DFT results

crystal & space group & system & measured & functional & remark & result \\
\hline
zinc-blende AlAs & F$\bar{4}$3m & - & band gap = 2.16 eV & PBE & - & calculated electronic band gap 1.49 eV \\
Ta$_{2}$ZrGe$_{2}$Si$_{4}$ & C2 & - & - & MACE-MPA-0 (machine-learned potential) & - & lowest zone-centre optic mode frequency (negative when imaginary) 109.6 cm^-1 \\
Na$_{2}$Se & P6$_{3}$/mmc & under 0.5 GPa pressure & Na2Se (Fm-3m) at ambient pressure: volume = 26.31 Å³/atom (diffraction) & PBE & - & V/N 23.0 A^3/atom \\
YSr$_{2}$SbO$_{6}$ & Fm$\bar{3}$m & - & - & r2SCAN & doubtful & orientationally averaged effective hole mass (harmonic average) 1.335 m₀ \\
GaSbP6 & R3m & - & - & MS2 & - & near-Fermi-level density of states (DOS, window half-width ≈ 0.2 eV) 0.183 states/eV per atom \\
TiSiC$_{2}$ & P3m1 & biaxially strained by -0.8% in the (11$\bar{2}$0) plane & - & PBEsol & - & strain energy 1.586 meV per atom; average in-plane stress (tensile positive) -2.338 GPa \\
MnMgS$_{2}$ & C2/m & strained +1.5% in shear between [001] and [010] & - & PET-OMat-S (machine-learned potential) & doubtful: it relaxed to a cell whose proportions differ from the given one's by over 8% & strain energy 0.363 meV per atom; tangential stress 0.428 GPa \\
Ga$_{3}$Al$_{3}$N$_{4}$As$_{2}$ & Amm2 & under 5 GPa pressure & - & PBEsol & - & a-axis lattice constant 4.013 Å; cell length b 3.138 Å; c 26.77 Å; crystal density 4.887 g/cm³; avg. NN distance r$_{NN}$ 1.997 Å; minimum first-shell distance around As 2.400 Å \\
cubic perovskite CoLaO$_{3}$ & - & under 7.5 GPa pressure & - & r2SCAN & doubtful & largest single-site spin moment (m$_{max}$) 1.474 μB \\
alpha-GeSe & Pnma & -0.8% biaxial strain in the (100) plane & unstrained GeSe (Pnma): band gap = 1.2 eV (optical) & HSE06@PBE & - & calculated electronic band gap 0.94 eV \\
Sn$_{2}$MnTmMg & P4/nmm & - & - & PBE & - & a-axis lattice constant 4.367 Å; c 25.35 Å \\
HfPt2SSe5 & - & sheet & - & PBE & doubtful & E$_{vac}$ − E$_{CBM}$ 4.74 eV \\